Calculated properties

We ran LDA on monoclinic Cu2SiS3 and found that its volume per atom is 17 Å3/atom.
When B4P2AsSb (No. 38) (under 2.5 GPa pressure) is calculated with PBEsol, the volume per atom is 13 Å3/atom.
When WMoRh2 (P4/mmm) is calculated with PBEsol, the volume per atom is 14 Å3/atom.
We ran Tersoff (force field) on ordered Ge0.25Si0.75 (No. 160) (-1.6% biaxial strain parallel to (0001)) and found that its volume per atom is 20 Å3/atom.
We ran r2SCAN+D4 on MgZnIn (F-43m) and found that its volume per atom is 21 Å3/atom.
When chalcopyrite CuGaTe2 (+2% [100] uniaxial strain) is calculated with HISS+SOC, the volume per atom is 27 Å3/atom.
In experiments on MnAlGe (P4/nmm), the volume is 15.15 Å³/atom (diffraction). We ran r2SCAN on the manganese aluminum germanide MnAlGe (No. 107) and found that its volume per atom is 13 Å3/atom.
When the Mn-Au-Ga compound MnAu2Ga (No. 225) (-1.2% [110] uniaxial strain) is calculated with PBEsol, the volume per atom is 16 Å3/atom.
We ran r2SCAN on Mg3HfPd4 (P4/mmm) and found that its volume per atom is 17 Å3/atom.
When the barium hafnium oxide Ba4Hf3O10 (No. 139) (under 2 GPa pressure) is calculated with OFR2, the volume per atom is 15 Å3/atom.
When HgZnSe2 (P63mc) is calculated with PET-OMAD-S (machine-learned potential), the volume per atom is 25 Å3/atom.
When AgAuCuVTe4 (P222) is calculated with PET-MAD-S 1.6 (machine-learned potential), the volume per atom is 30 Å3/atom.
When PbSnSSe (No. 160) (under 1.5 GPa pressure) is calculated with PET-OMAD-S (machine-learned potential), the volume per atom is 25 Å3/atom.
We ran PBEsol on the cesium silver gallium chloride Cs2AgGaCl6 (No. 225) and found that its volume per atom is 26 Å3/atom.
When ScInAl2O6 (P-3m1) is calculated with LDA, the volume per atom is 10 Å3/atom.
We ran TPSS on Cs2CdH4 (I4/mmm) and found that its volume per atom is 21 Å3/atom.
When the lithium gallium telluride LiGaTe2 (No. 166) is calculated with PBEsol, the volume per atom is 24 Å3/atom.
Experiment gives CaTe (Fm-3m) a volume of 31.93 Å³/atom (diffraction). When the calcium telluride CaTe (No. 216) is calculated with TPSS, the volume per atom is 45 Å3/atom.
When ordered GaTe0.5Se0.5 (No. 160) is calculated with rev-vdW-DF2, the volume per atom is 28 Å3/atom.
We ran r2SCAN on ZnCdHgSe2Te (No. 8) and found that its volume per atom is 29 Å3/atom.
When Rb2PdCdHgCl8 (No. 8) is calculated with PBEsol, the volume per atom is 27 Å3/atom.
When Nb6VAl (Pm-3) is calculated with r2SCAN, the volume per atom is 17 Å3/atom.
We ran r2SCAN+SOC on the calcium indium gallium nitride Ca2InGaN2 (No. 99) (under 6 GPa pressure) and found that its volume per atom is 16 Å3/atom.
When the vanadium zinc carbide V2Zn2C (No. 166) is calculated with HSE06, the volume per atom is 12 Å3/atom.